First-principles data

FeSbTe in P2<sub>1</sub>/c / revPBE0 / calculated VBM–CBM gap 1.4 eV
Ti<sub>3</sub>Co<sub>2</sub>Cu<sub>2</sub> in I4/mmm, external pressure of 3 GPa / PBEsol / calculated VBM–CBM gap 0.0 eV
Cr3Ge in Fm-3m, +1% biaxial strain in the (111) plane / HSE06 / calculated VBM–CBM gap 0.0 eV; vs expt.: unstrained Cr3Ge (A15, Pm-3n): band gap 0 eV (a metal, no gap)
MgZn2O3 in P3m1, +2.4% uniaxial strain along [11-20] / DSH / calculated VBM–CBM gap 4.4 eV; vs expt.: MgZn2O3 (alloy, P63mc): band gap 3.99 eV (film, optical transmission)
Bi<sub>2</sub>CuAgO<sub>4</sub> in P-6m2, cell parameters taken from Y<sub>2</sub>CuAgO<sub>4</sub> / evGW0@r²SCAN / calculated VBM–CBM gap 1.0 eV
Hf<sub>2</sub>ZrMo<sub>3</sub>N<sub>6</sub> in P-62m / HSEsol / calculated VBM–CBM gap 0.0 eV
WRu<sub>2</sub>Pt in Amm2, -3% (001) biaxial strain / HSE12s / calculated VBM–CBM gap 0.0 eV
C8H14O6S2 in P-1 / B3LYP+SOC / calculated VBM–CBM gap 6.4 eV
Cs2PoI6 in Fm-3m / HSE12 / calculated VBM–CBM gap 2.6 eV
C8H9NOS in P-1, at 1.5 GPa / HISS / calculated VBM–CBM gap 4.9 eV
Mg<sub>2</sub>BeCd<sub>3</sub>Te<sub>6</sub> in P3m1, -1% (0001) biaxial strain / PBEsol / calculated VBM–CBM gap 1.1 eV
FeC<sub>4</sub>O<sub>4</sub> in Ibam, uniaxial [100] strain of +2%, laterally clamped / r²SCAN0 / calculated VBM–CBM gap 4.2 eV
Ni2CuAl5 in P2 / r²SCAN / calculated VBM–CBM gap 0.0 eV
rokühnite (H<sub>4</sub>FeO<sub>2</sub>Cl<sub>2</sub>) / B3LYP (remark: doubtful) / calculated VBM–CBM gap 3.2 eV
Lu<sub>2</sub>TiNbO<sub>7</sub> in Cm / HSEsol / calculated VBM–CBM gap 1.1 eV
TaPt<sub>2</sub>Pd in Pmmn / LDA / calculated VBM–CBM gap 0.0 eV
As2Te5 in C2/m, +2% biaxial strain in the (100) plane / HSE06+D3(BJ) / calculated VBM–CBM gap 0.0 eV
Zn<sub>7</sub>S<sub>5</sub>SeTe in R3m / LDA / calculated VBM–CBM gap 0.3 eV
KYO<sub>2</sub> in R-3m / PBEsol / calculated VBM–CBM gap 4.0 eV
ordered BaMg<sub>0.5</sub>Cd<sub>0.5</sub>As<sub>2</sub> in I-4m2 / HSE06 / calculated VBM–CBM gap 0.3 eV
Mn3Pt in Pm-3n / HSE06 / calculated VBM–CBM gap 0.0 eV; vs expt.: Mn3Pt (cubic L1_2, Pm-3m): band gap 0 eV (metallic, no gap)
ordered Sr<sub>0.5</sub>Ca<sub>0.5</sub>SnO<sub>3</sub> in P4/mmm / HSE06 / calculated VBM–CBM gap 3.3 eV
Ti3Sn in Pm-3m, -2.4% biaxial strain in the (110) plane / HSE06 / calculated VBM–CBM gap 0.0 eV
NaAuTe<sub>2</sub> in C2/m / SOGGA / calculated VBM–CBM gap 0.0 eV
MgAgAs-type LuNiSb / r²SCANh / calculated VBM–CBM gap 0.6 eV
Ta<sub>2</sub>HfVC<sub>3</sub> in Cm / LDA / calculated VBM–CBM gap 0.0 eV
C<sub>7</sub>Cl<sub>5</sub>N in Pc / r²SCAN+rVV10 / calculated VBM–CBM gap 3.1 eV
CsClF<sub>6</sub> in R-3m / HSE06 / calculated VBM–CBM gap 4.6 eV
LiIn<sub>3</sub>Sb<sub>2</sub>Te<sub>2</sub> in P-4m2 / HSE06 / calculated VBM–CBM gap 1.0 eV
BiSbSe<sub>3</sub> in P2<sub>1</sub>/m / PBE0 / calculated VBM–CBM gap 1.4 eV
Ta<sub>4</sub>CrW<sub>3</sub>N<sub>4</sub> in I4mm, +3% (001) biaxial strain / HISS / calculated VBM–CBM gap 0.0 eV
B<sub>6</sub>P<sub>5</sub>As in Cm, shear strain of +2.25% between the [001] and [010] directions / evGW@r²SCAN / calculated VBM–CBM gap 1.8 eV